Computed values

compound & space group & system & method & remark & result & lab value \\
\hline
Pb₂SeTe(010) & Pmn2₁ & 12.6 Å thick layer & DFT-LDA & doubtful: the cells may differ in a second way, such as a distortion that only some of them made, so their differences needn't come from the stated change & computed band gap 0.6 eV & bulk PbSe0.5Te0.5 (alloy, Fm-3m): band gap = 0.3 eV (300 K, optical gap) \\
Ga₆In₂AsPSb₆ & Imm2 & - & hybrid DFT (HSE06) & - & density 5.427 g/cm³; mean distance to the nearest neighbour 2.557 Å; lattice constant a 8.607 Å; lattice constant b 8.635 Å; lattice constant c 12.22 Å; mean distance from P to its 4 nearest neighbours 2.512 Å & - \\
Sn₆Ge₅Si₅ & P3m1 & Ga_Ge center (site 3 of 5), 1 out of 15 & hybrid DFT (HSE06) & - & computed gap between filled and empty levels 0.000 eV & - \\
Al₂RaTe₄ & I422 & - & PBEsol0 & - & computed widest gap near the Fermi level 2.951 eV; computed gap between filled and empty levels 2.951 eV & - \\
Zn₃CdMg₄O₈ & P3m1 & Zn_Mg⁰ center (site 4 of 4), calculated in a cell of 48 atoms & DD-r2SCANH & - & computed widest gap near the Fermi level 3.391 eV; computed gap between filled and empty levels 3.391 eV & - \\
NbSrNO₂(100) & I4cm & 5.5 Å thick layer & DFT (r2SCAN) & - & computed band gap 2.7 eV & bulk NbSrNO2 (alloy, I4/mcm): band gap = 1.9 eV (optical absorption edge) \\
Si5C & P2/m & Sb substituting for Si (site 3 of 5), 1 in 20 & DFT (r2SCAN) & - & substitution energy 0.9 eV & - \\
Sn₄PtIr(101) & P4/mmm & 3.7 Å thick layer & BLYP & doubtful & density of states within about 0.2 eV of the Fermi level 0.685 states/eV per atom & - \\
BaH₂Ni₃V₂O₁₀ & R-3m & - & DFT (r2SCAN) & not the ground state & computed widest gap near the Fermi level 1.479 eV; computed gap between filled and empty levels 1.479 eV & - \\
AlAu₂ & Cmc2₁ & v_Au⁰ center (10-fold site), Al-rich limit, 36-atom supercell & optPBE-vdW & doubtful: it includes the strain energy of another functional's geometry & defect formation energy -0.1 eV & - \\
RhSr₃N₃(0001) & P6₃/m & 10.5 Å thick layer & DFT (r2SCAN) & - & mean distance to the nearest neighbour 2.195 Å; distance between the film's outermost nuclei 7.883 Å; shortest distance between two atoms 1.868 Å & - \\
Al₅CoY & P4/mmm & Al_Co⁰ center, 28-atom supercell, elemental reference states & OFR2 & doubtful: it includes the strain energy of another functional's geometry & defect formation energy 2.5 eV & - \\
manganese selenide & Pmm2 & Ga_Mn center (7-fold site), 1 out of 12 & DFT (r2SCAN) & - & substitution energy 1.8 eV & - \\
TmNaS₂O₈(010) & P2₁/m & 6.9 Å thick layer & hybrid DFT (HSE06) & - & largest spin moment on one atom 1.950 μB & - \\
thortveitite (scandium disilicate) & - & Te_Sc center, 1 out of 8 & DFT (PBEsol) & doubtful & computed widest gap near the Fermi level 1.929 eV & - \\
SnVNb₁₄ & P4/mmm & Zr_Nb center (site 3 of 5), 1 out of 28 & hybrid DFT (HSE06) & doubtful: it includes the strain energy of another functional's geometry & substitution energy 0.4 eV & - \\